| compound | symmetry | method | volume [Å³/atom] | lab value |
|---|---|---|---|---|
| rock-salt SrSe | Fm-3m | r2SCAN | 31 | volume = 30.23 Å³/atom (diffraction) |